Calculations on trigonal Sn$_4$GeS$_5$Se$_5$ (space group #156) with PBE+D3(BJ) yield an a-axis length of 3.705 Å and a lattice constant c of 29.29 Å.

With PBEsol, we obtain for hexagonal CoCu (space group #194) an a-axis length of 2.455 Å and a lattice constant c of 8.317 Å.

Calculations on WGeSi (space group Cmcm) with PBEsol yield an a-axis length of 4.610 Å, a length of lattice vector b of 8.011 Å, a lattice constant c of 4.603 Å, a volumetric mass density of 11.12 g/cc, a mean nearest-neighbour distance of 2.633 Å and a closest atom–atom distance of 2.632 Å.

With PBEsol, we obtain for monoclinic zirconium digermanide (space group #11) an a-axis length of 3.801 Å, a length of lattice vector b of 3.762 Å, a lattice constant c of 7.693 Å, a volumetric mass density of 7.367 g/cc, a mean nearest-neighbour distance of 2.672 Å and a mean interatomic distance between germanium and its 6 nearest neighbouring atoms of 2.720 Å.

Calculations on substitutional Hg on the Ga site (Hg$_{\mathrm{Ga}}$) (site 2 of 4) in monoclinic Ga$_2$AlN$_2$P (space group #8) (25% Hg doping) with r2SCAN yield an a-axis length of 17.51 Å, a length of lattice vector b of 3.398 Å, a lattice constant c of 5.871 Å, a doped-site bond distance d$_{avg}$, averaged over the 4 nearest neighbours of 2.313 Å and an atomic volume change ΔΩ/Ω$_0$ of 4.716 %.

Calculations on monoclinic Ti$_8$Si$_7$Ge (space group #10) with r2SCAN yield an a-axis length of 7.628 Å, a length of lattice vector b of 3.649 Å and a lattice constant c of 8.363 Å.

With PBE, we obtain for Sb substituting for Sn in SnSi4C5 (space group I-4m2) (1 in 5) an a-axis length of 3.187 Å, a lattice constant c of 22.68 Å, a doped-site bond distance d$_{avg}$, averaged over the 4 nearest neighbours of 2.109 Å and an atomic volume change ΔΩ/Ω$_0$ of -0.125 %.

Calculations on substitutional Sb on the As site (Sb$_{\mathrm{As}}$) in zinc blende aluminum arsenide (space group #216) (substituted fraction x = 1/27) with PBE yield an a-axis length of 5.751 Å, a doped-site bond distance d$_{avg}$, averaged over the 4 nearest neighbours of 2.622 Å and an atomic volume change ΔΩ/Ω$_0$ of 0.977 %.

With r2SCAN, we obtain for antiperovskite Ca$_3$GeN an a-axis length of 4.791 Å, a volumetric mass density of 3.123 g/cc, a mean nearest-neighbour distance of 2.594 Å and a mean interatomic distance between germanium and its 12 nearest neighbouring atoms of 3.388 Å. In experiments on it, a = 4.757 Å (powder X-ray diffraction).

With PBEsol, we obtain for Co3Fe2Pt (space group Pmm2) an a-axis length of 2.587 Å, a length of lattice vector b of 3.483 Å, a lattice constant c of 7.728 Å, a volumetric mass density of 11.53 g/cc, a mean nearest-neighbour distance of 2.453 Å and a mean interatomic distance between platinum and its 12 nearest neighbouring atoms of 2.608 Å.

With PBEsol, we obtain for substitutional Ag on the Ni site (Ag$_{\mathrm{Ni}}$) (site 2 of 3) in monoclinic Pt$_4$Ni$_3$ (space group #8) (16.7% Ag doping) an a-axis length of 11.63 Å, a length of lattice vector b of 2.707 Å, a lattice constant c of 6.531 Å, a doped-site bond distance d$_{avg}$, averaged over the 12 nearest neighbours of 2.707 Å and an atomic volume change ΔΩ/Ω$_0$ of 3.060 %.

With rev-vdW-DF2, we obtain for trigonal MoSeTe (space group #156) an a-axis length of 3.418 Å, a lattice constant c of 27.07 Å, a volumetric mass density of 7.335 g/cc, a mean nearest-neighbour distance of 2.611 Å and an average spacing between adjacent layers of 6.768 Å.

Calculations on orthorhombic sodium triselenide (space group #36) with PBEsol yield an a-axis length of 7.296 Å, a length of lattice vector b of 9.474 Å, a lattice constant c of 6.845 Å, a volumetric mass density of 3.972 g/cc, a mean nearest-neighbour distance of 2.681 Å and a closest atom–atom distance of 2.452 Å.

With PBE, we obtain for orthorhombic PtNi$_5$ (space group #65) an a-axis length of 3.617 Å, a length of lattice vector b of 10.79 Å, a lattice constant c of 3.618 Å, a volumetric mass density of 11.49 g/cc, a mean nearest-neighbour distance of 2.510 Å and a closest atom–atom distance of 2.485 Å.

With r²SCAN+D3(BJ), we obtain for tetragonal Ta$_2$Se (space group #129) an a-axis length of 3.366 Å and a lattice constant c of 9.925 Å. In the lab, it shows a = 3.375, c = 9.832 Å.

Calculations on B substituting for Si (site 3 of 4) in Sn2Si4C5Ge (space group Cm) (25% B) with r2SCAN yield an a-axis length of 17.42 Å, a length of lattice vector b of 3.171 Å, a lattice constant c of 5.841 Å, a doped-site bond distance d$_{avg}$, averaged over the 3 nearest neighbours of 1.791 Å and an atomic volume change ΔΩ/Ω$_0$ of -6.427 %.